DFT results

Hf2Zr3N5 [C2/m], +1.2% biaxial strain in the (010) plane by optB88-vdW → density of states within about 0.2 eV of the Fermi level 0.322 states/eV per atom
As1 Cu3 S4 [Pmn21, no. 31], -1.5% biaxial strain in the (001) plane by DFT-PBEsol → energy relative to the unstrained cell 4.544 meV/atom, mean in-plane stress, positive in tension -2.622 GPa
Co4 Fe5 Mn1 [P4/mmm, no. 123] by DFT-PBEsol → density 8.684 g/cm³, mean distance to the nearest neighbour 2.415 Å, lattice constant a 2.788 Å, mean distance from the Mn site to its 8 nearest neighbours 2.410 Å
Ge1 N4 Si1 Ti1 [Pm, no. 6] by PET-OMAD-S+D3(BJ) (machine-learned potential) (remark: without LO-TO splitting) → top optical phonon 966 cm-1
ThGa12 [Fm-3m] by AM05 → volume 21.8 Å³/atom
C1 O4 Si1 [Imm2, no. 44] by DFT-r2SCAN → energy of formation -1.89 eV/atom
C2 Nb1 Ta1 [P-6, no. 174] by PET-MAD-S 1.6 (machine-learned potential) → lowest optical phonon at the zone centre (negative if imaginary) 139.3 cm⁻¹
Fe9 In2 La1 [P4/mbm, no. 127] by DFT-PBE → net moment 1.71 μB/atom
Al2 La1 O6 Yb1 [P-3m1, no. 164] by DFT-PBEsol (remark: 4f levels left out) → hole mass (harmonic mean over directions) 1.686 m_e
Ga1 Te2 Tl1, freestanding sheet by PBE+SOC (remark: doubtful) → ionization energy 4.67 eV
Ga1 Ge1 [P63/mmc, no. 194], on the lattice of SnGe by PBE+SOC → theoretical band gap 0.00 eV
Ca2MnCoO6 [P4/mmm] by PET-OMat-S (machine-learned potential) (remark: without LO-TO splitting) → top optical phonon 601 cm-1
Hf1 O5 Ti2 [Cm, no. 8], +2.4% biaxial strain in the (001) plane by DFT (LDA) → density of states within about 0.4 eV of the Fermi level 0.416 states/eV per atom
In2BSb3 [P-3m1] by r²SCAN+SOC → density of states within about 0.2 eV of the Fermi level 0.426 states/eV per atom
C4 Nb1 Si3 [P3m1, no. 156] by WC → density of states within about 0.2 eV of the Fermi level 0.422 states/eV per atom
wurtzite GaAs [P63mc, no. 186] by PBE+D3 → theoretical smallest direct gap 0.313 eV; vs measured: GaAs (sphalerite, F-43m): band gap = 1.43 eV (at Γ)
Al1 Ga1 In2 S6 [P-6m2, no. 187] by DFT-PBE (remark: without LO-TO splitting) → top optical phonon 418 cm-1
Al1 Cu1 Ti2 [P4mm, no. 99] by DFT-PBEsol → lowest optical phonon at the zone centre (negative if imaginary) 154.9 cm⁻¹
Ni5 Ti1 [F-43m, no. 216] by DFT (LDA) (remark: without LO-TO splitting) → top optical phonon 480 cm-1
L12 NiPt3 [Pm-3m], -3.6% biaxial strain in the (110) plane by DFT-PBE → density of states within about 0.4 eV of the Fermi level 1.390 states/eV per atom, largest spin moment on one atom 0.846 μB
calcite-type AlBO3 [R-3c, no. 167] by GW (G0W0@PBE) → theoretical smallest direct gap 8.640 eV
Ag1 K2 Se4 V1 [Fddd, no. 70], -1% biaxial strain in the (001) plane by SevenNet-0 (machine-learned potential) → energy relative to the unstrained cell 0.559 meV/atom, mean in-plane stress, positive in tension -0.302 GPa
Cu12 Sb1 Sn3 [Pmm2, no. 25] by DFT-r2SCAN → lattice constant a 5.454 Å, lattice constant b 8.519 Å, lattice constant c 4.881 Å, density 9.082 g/cm³, mean distance to the nearest neighbour 2.613 Å
SbNbO4 [P4/mmm] by SevenNet-0 (machine-learned potential) → energy of formation -1.79 eV/atom
rock salt CrN by DFT-PBEsol (remark: not the ground state; without LO-TO splitting) → top optical phonon 289 cm-1; vs measured: CrN (Fm-3m): highest zone-centre phonon = 403 cm⁻¹ (film, 300 K, far-infrared ellipsometry)
In2 Pd9 Sn1 [P-3m1, no. 164] by DFT-PBEsol → volume 15.7 Å³/atom
Cu8SbAs3 [Amm2] by DFT-PBE → volume 15.0 Å³/atom
LaBiTi2O6 [R32] by RPBE → volume 12.8 Å³/atom
Ta1 Zn2 [Fd-3m, no. 227] by DFT-PBE → lattice constant a 7.103 Å, density 11.55 g/cm³, mean distance to the nearest neighbour 2.656 Å
Cu2 Ni1 Se3 [P-6m2, no. 187], at 3 GPa by DFT-PBEsol → density of states within about 0.4 eV of the Fermi level 0.665 states/eV per atom
Ca2 O6 Pb1 Zr1 [P4/mmm, no. 123] by DFT-PBEsol (remark: without LO-TO splitting) → top optical phonon 785 cm-1
Nb2 O10 Ta1 V1 [Pm, no. 6] by DFT-r2SCAN → shortest distance from Ta to its first shell of neighbours 1.904 Å, longest distance from Ta to its first shell of neighbours 2.149 Å